Computed values

[PBEsol] Al5NPAs3 (space group R3m, #160), 3 GPa: atomic volume = 19.1 Å^3/atom
[vdW-DF-cx] Zr6AuBi2 (space group P-62m, #189): atomic volume = 22.7 Å^3/atom
[rVV10] C20H8Br2Mn2O8S2 (space group P-1, #2): atomic volume = 13.2 Å^3/atom
[PBEsol] Co2Si (dicobalt silicide) (space group P6_3/mmc, #194): atomic volume = 10.4 Å^3/atom; vs experiment: Co2Si (Pnma): volume 10.89 Å³/atom (diffraction)
[r²SCAN] ZnSe (space group R3m): atomic volume = 22.7 Å^3/atom; vs experiment: ZnSe (F-43m): volume 22.55 Å³/atom (diffraction)
[r²SCAN] Y3Co7Cu2 (space group R-3m, #166): atomic volume = 14.8 Å^3/atom
[PBEsol] ZrTiFe2Ir2In2 (space group P-4m2): atomic volume = 15.2 Å^3/atom
[r²SCAN] Mg2Nb2O7 (space group C2/m, #12): atomic volume = 13.4 Å^3/atom